PBEsol predicts that Ga2AlP2Sb (space group Imm2) (-2.25% biaxial strain in the (001) plane) (remark: doubtful) has a hole effective mass (harmonic mean over directions) of 0.191 m0.
r2SCAN gives ordered Sn0.5Ge0.5Te (space group Cm) (under biaxial strain of -1% in the (100) plane) (remark: doubtful: the gap is so narrow that the bands may be crossed or inverted) a calculated lowest direct bandgap of 0.229 eV.
EAM (force field) predicts that AlNi (space group R-3m) (+4.5% biaxial strain in the (0001) plane, other dimensions held) has an E(ε) − E(0) of 44.70 meV atom⁻¹ and an average in-plane stress (tensile positive) of 10.84 GPa.
r2SCAN predicts that Ag2InSn intermetallic (space group Cmmm) (under biaxial strain of +1% in the (010) plane) (remark: doubtful) has a D(E) averaged from about 0.2 eV below to about 0.2 eV above EF of 0.292 states/eV per atom.
LDA gives Mg6O5S (space group P2/m) (remark: doubtful) a hole effective mass (harmonic mean over directions) of 0.547 m0.
PET-OMAD-S (machine-learned potential) gives ordered Si0.5Ge0.5 (space group R-3m) an incompressibility of 76 GPa.
PBEsol predicts that orthorhombic tridymite (silicon(IV) oxide) (space group C2221) has a V/N of 13.9 Å³/atom. As measured, it has a volume of 15.08 Å³/atom (diffraction).
EAM (force field) predicts that AgTaW2 intermetallic (space group Cmm2) has a lowest zone-center optical phonon frequency (negative if imaginary) of 47.81 1/cm.
WC gives ordered Sn0.2Si0.3Ge0.5 (space group I-4m2) (under biaxial strain of +1.5% in the (100) plane) an E(ε) − E(0) of 4.587 meV atom⁻¹ and an average in-plane stress (tensile positive) of 1.910 GPa.
GLLB-SC gives zirconium(IV) oxide (ZrO2) (space group P42/nmc) (at 4 GPa) a calculated E_gap of 7.18 eV. Experiment gives ZrO2 (tetragonal, P42/nmc) at ambient pressure a band gap of 5.8 eV.
LDA gives AgCd intermetallic (space group Fd-3m) a D(E) averaged from about 0.2 eV below to about 0.2 eV above EF of 0.242 states/eV per atom and an average band velocity magnitude at EF of 15.06 10⁵ m/s.
PW91 predicts that hcp nickel (space group P63/mmc) has a D(E) averaged from about 0.2 eV below to about 0.2 eV above EF of 2.043 states/eV per atom, a degree of spin polarisation around EF of -83.92 % and a largest local magnetic moment (spin contribution) of 0.657 μB. Measurements on Ni (fcc, Fm-3m) find an ordered moment of 0.6 μB (for Ni, 0 K, neutron diffraction).
PET-OMat-S (machine-learned potential) predicts that ordered Mg0.5Cd0.25Zn0.25O (space group P3m1) has a V/N of 13.4 Å³/atom.
r2SCAN gives Ba3ZrTi2O9 (barium zirconium titanium oxide) (space group Cmm2) a d_max from Zr to its first coordination shell of 2.104 angstrom.
PW91 predicts that BaTiO3 (space group P4mm) (on the lattice of PbTiO3) has a calculated lowest direct bandgap of 2.699 eV. Measurements on unstrained BaTiO3 (tetragonal, P4mm) find a smallest direct gap of 3.05 eV (single crystal, 298 K, from k^2 extrapolation, optical absorption edge).
HSE06@PBE gives ZnSnO2 (zinc tin oxide) (space group P4mm) (lattice parameters set to CdSnO2 values) a calculated E_gap of 2.10 eV.
rigid-ion Morse (force field) gives ordered Sn0.25Ge0.25Si0.5O2 (space group Imm2) (under biaxial strain of -2% in the (010) plane) an E(ε) − E(0) of 16.12 meV atom⁻¹ and an average in-plane stress (tensile positive) of -14.04 GPa.
r2SCAN predicts that Ta (space group Im-3m) has a D(E) averaged from about 0.2 eV below to about 0.2 eV above EF of 1.255 states/eV per atom and an average band velocity magnitude at EF of 6.178 10⁵ m/s.
r2SCAN gives bismuth orthoarsenate (BiAsO4) (space group P21/c) a V/N of 13.5 Å³/atom. When BiAsO4 (P21/c) is measured, the volume is 13.35 Å³/atom (diffraction).
rigid-ion Morse (force field) gives ZrGeSiO6 (space group P2) (remark: without LO-TO splitting) a highest Γ-point phonon frequency of 1073 1/cm.
PBEsol gives β-niobium subnitride a V/N of 13.2 Å³/atom.
MACE-MPA-0 (machine-learned potential) predicts that Li2Mn2PAs (space group P4mm) has an arithmetic mean of the Voigt and Reuss shear moduli of 47.66 GPa, an aggregate Young's modulus Y (VRH) of 117.0 GPa, a ν (Hill average) of 0.228, a longitudinal acoustic velocity (polycrystalline average) of 5.532 km/s, an aggregate shear-wave velocity VS of 3.284 km/s and an elastic-constant Debye temperature TD of 445.2 K.
PBE+U gives Eu2SrWO6 (europium strontium tungsten oxide) (space group I4/m) an a-axis length of 5.954 angstrom and a lattice constant c of 8.660 angstrom.
PBE gives Cu2SSe (space group P-6m2) (at 9 GPa) a D(E) averaged from about 0.4 eV below to about 0.4 eV above EF of 0.311 states/eV per atom.
PET-OMat-S (machine-learned potential) gives TiW3N2 (titanium tungsten nitride) (space group Imm2) a lowest zone-center optical phonon frequency (negative if imaginary) of 100.6 1/cm.
r2SCAN gives Ta2NbN3 (space group Imm2) a D(E) averaged from about 0.4 eV below to about 0.4 eV above EF of 0.107 states/eV per atom.
MACE-MPA-0 (machine-learned potential) gives Ni4NbZrSi4 (nickel niobium zirconium silicide) (space group Cmmm) (remark: without LO-TO splitting) a highest Γ-point phonon frequency of 477 1/cm.
r2SCAN gives Ga3N2P (space group P3m1) (under biaxial strain of +1.2% in the (0001) plane) a D(E) averaged from about 0.4 eV below to about 0.4 eV above EF of 0.037 states/eV per atom, an E(ε) − E(0) of 3.570 meV atom⁻¹ and an average in-plane stress (tensile positive) of 3.374 GPa.
PBEsol predicts that Co (space group Fm-3m) (spins alternating (111) planes) (remark: doubtful) has an energy difference ΔE relative to the calculation started from ferromagnetic (FM) order of 130.2 meV per Co atom.
rSCAN gives Co2CuAl5 (space group Pm) a D(E) averaged from about 0.2 eV below to about 0.2 eV above EF of 0.330 states/eV per atom.
LDA predicts that Hf2Zr3TaN6 (hafnium zirconium tantalum nitride) (space group P3m1) (under biaxial strain of -3% in the (0001) plane) has a D(E) averaged from about 0.4 eV below to about 0.4 eV above EF of 0.311 states/eV per atom.
PBE+D3(BJ) gives gallium monoarsenide (GaAs) (ε = +1.6% along [110], all other strain components zero) a lowest zone-center optical phonon frequency (negative if imaginary) of 260.9 1/cm.